DFT results

ZnMo2O4 (space group C2/c) by r²SCAN => Wulff-shape surface energy Σγ_hkl A_hkl/ΣA_hkl 1.20 J m⁻², fractional area of the dominant set of symmetry-equivalent faces on the Wulff polyhedron 38 %, flatness of the crystal's equilibrium form 1.34, equilibrium crystal shape (ECS) elongation 1.19, equilibrium morphology sphericity 0.88, formation energy of a 5-nanometer particle -1.582 eV per atom
sodium dititanate (space group Ima2) by r²SCAN => volume 12.0 Å^3/atom
MgCd3Se4 (space group P-43m) by r2SCAN+rVV10 => volume 27.8 Å^3/atom
half-Heusler TaIrSn, (111) surface plane by r2SCAN+rVV10 (remark: may be polar) => E_surf 2.37 J m⁻²
CoSn3O7 (space group P-1) by r²SCAN => theoretical density 6.68 g/cc, energy above the convex hull of competing phases 68 meV/atom, atomization energy per atom 4.80 eV per atom
PbBi14TcAs8S12 (space group Cm) by r2SCAN+rVV10 => shear modulus 25 GPa, Young's modulus of elasticity 63 GPa
Pb2BiTe4 (space group R-3m) by r2SCAN+rVV10 => volume 34.6 Å^3/atom
OsSeS (space group Pmn2_1) by the study of doping limits (r2SCAN, against HSE06's band edges) => EC − EF at the n-type doping limit -0.78 eV, p-type Fermi-level pinning energy above the valence-band maximum -0.54 eV
half-Heusler lithium zinc arsenide (space group F-43m) by r²SCAN => ΔEf -0.63 eV per atom
LiIrGaAl (space group F-43m), (111) surface by r²SCAN => Ead (intact H2, r2SCAN) -0.08 eV
Mg8B12O25Te (space group P-43m) by r²SCAN => ΔEf -2.65 eV per atom
TbNiAl2 (space group Cmcm) by r²SCAN (remark: 4f moments left out) => magnetic moment 0.00 μB/atom; vs measured: saturation moment per atom 1.755 μB (polycrystal, 2 K, isothermal magnetization)